revTPSS run on Ba2TiSnO6 in P4/mmm, #123, P4/mmm order with 67% unlike pairs (remark: doubtful: it includes the strain energy of another functional's geometry) finished: energy relative to the ordered Fm-3m structure = 7.112 meV per atom
PBEsol run on Mo6Co7 in R-3m, at 3 GPa finished: V/N = 12.1 Å³ per atom; vs experimental value: Mo6Co7 (R-3m) at ambient pressure: volume 12.90 Å³/atom (diffraction)